{"compound": "tetragonal GaFe5Ge2", "space_group": "I4/mmm", "method": "GGA-PBEsol", "remark": "without LO-TO splitting", "highest-frequency Γ mode without LO–TO splitting [cm⁻¹]": 325}
{"compound": "rhombohedral Mg3S2Se", "space_group": "R3m", "method": "LDA", "formation energy [eV atom⁻¹]": -1.42}
{"compound": "rock-salt ScP", "space_group": "Fm-3m", "method": "LDA+SOC", "density of states N(E) averaged over approximately E_F ± 0.2 eV [states/eV per atom]": 0.136}
{"compound": "monoclinic C2CuN2Se2", "space_group": "C2/m", "method": "HSE06+D3(BJ)", "remark": "doubtful", "calculated electronic band gap [eV]": 0.24}
{"compound": "Mn14FeAl", "space_group": "Amm2", "method": "SevenNet-0 (machine-learned potential)", "formation energy [eV atom⁻¹]": -0.03}
{"compound": "rhombohedral Ca2NCl", "space_group": "R-3m", "system": "[1-100], [11-20] shear strain component = +3%", "method": "LDA", "remark": "doubtful", "directional harmonic mean hole mass ⟨1/m_h*⟩⁻¹ [m_e]": 1.937}
{"compound": "tetragonal Rh8Zr", "space_group": "I4/mmm", "method": "MS-PBEl", "volume per atom [Å3/atom]": 14.4}
{"compound": "orthorhombic C2Br3N", "space_group": "Cmc2_1", "system": "3 GPa", "method": "HSE06+D3", "volume per atom [Å3/atom]": 20.6}
{"compound": "monoclinic BeP2", "space_group": "P2_1/c", "system": "under biaxial strain of +1% in the (010) plane", "method": "GLLB-SC", "directional harmonic mean hole mass ⟨1/m_h*⟩⁻¹ [m_e]": 0.455}
{"compound": "rhombohedral SnTiZrS6", "space_group": "R3", "system": "+2% biaxial strain parallel to (0001), zero out-of-plane strain", "method": "HSE06+D3", "calculated electronic band gap [eV]": 1.15}
{"compound": "tetragonal CuGd2O4", "space_group": "I4/mmm", "system": "2 GPa", "method": "GGA-PBEsol", "density of states N(E) averaged over approximately E_F ± 0.2 eV [states/eV per atom]": 0.114, "spin polarization near the Fermi level [%]": 14.66, "maximum site-projected spin moment [Bohr magnetons]": 6.771}
{"compound": "Lu6UO12", "space_group": "R-3", "method": "HSE06", "calculated min. direct gap [eV]": 3.673}
{"compound": "triclinic C18H12N4", "space_group": "P-1", "system": "under biaxial strain of +3% in the (001) plane", "method": "vdW-DF2", "remark": "doubtful", "directional harmonic mean hole mass ⟨1/m_h*⟩⁻¹ [m_e]": 1.207}
{"compound": "trigonal Yb2O2S", "space_group": "P-3m1", "system": "3 GPa", "method": "GGA-PBEsol", "remark": "4f levels left out", "directional harmonic mean hole mass ⟨1/m_h*⟩⁻¹ [m_e]": 0.865, "polycrystalline shear modulus in the Voigt-Reuss-Hill approximation [GPa]": 81.47, "VRH Young's modulus [GPa]": 207.7, "c11 [GPa]": 255.8, "c12 [GPa]": 119.0}
{"compound": "RuO2", "space_group": "P42/mnm", "method": "SCAN", "volume per atom [Å3/atom]": 10.4, "experimental value": "volume = 10.46 Å³/atom (diffraction)"}
{"compound": "triclinic WV2O8", "space_group": "P1", "system": "P1 ordering, 75% unlike pairs", "method": "HSE06", "calculated electronic band gap [eV]": 2.53}
{"compound": "orthorhombic ZnHgSeTe", "space_group": "Pmn2_1", "system": "+1% [100] uniaxial strain", "method": "GGA-PBEsol", "volume per atom [Å3/atom]": 28.1}
{"compound": "1T-SnSe2", "space_group": "P-3m1", "system": "+0.75% biaxial strain in the (10-10) plane", "method": "r²SCAN+D3(BJ)", "effective mass of electrons [m_e]": 0.34, "experimental value": "unstrained SnSe2 (trigonal, P-3m1): electron mass = 0.4 m_e"}
{"compound": "rhombohedral FeRh4", "space_group": "R-3m", "method": "HSE06", "remark": "doubtful", "volume per atom [Å3/atom]": 13.6}
{"compound": "Cd2Zn5Te7", "space_group": "R3m", "method": "r²SCAN", "length of lattice vector a [Å]": 4.403, "c [Å]": 76.03, "density [g/cm3]": 5.639, "avg. NN distance r_NN [Å]": 2.669}
{"compound": "orthorhombic Os3O6Br5Cl", "space_group": "Fmm2", "method": "TM", "density of states N(E) averaged over approximately E_F ± 0.4 eV [states/eV per atom]": 0.671}
{"compound": "Pb2CdHgSe4", "space_group": "P3m1", "method": "PET-MAD-S 1.6 (machine-learned potential)", "formation energy [eV atom⁻¹]": -0.48}
{"compound": "orthorhombic Fe2MnGe3", "space_group": "Cmmm", "method": "r²SCAN+rVV10", "volume per atom [Å3/atom]": 14.6}
{"compound": "tetragonal Ga3HgIr4", "space_group": "P4/mmm", "method": "PET-MAD-S 1.6 (machine-learned potential)", "formation energy [eV atom⁻¹]": -0.16}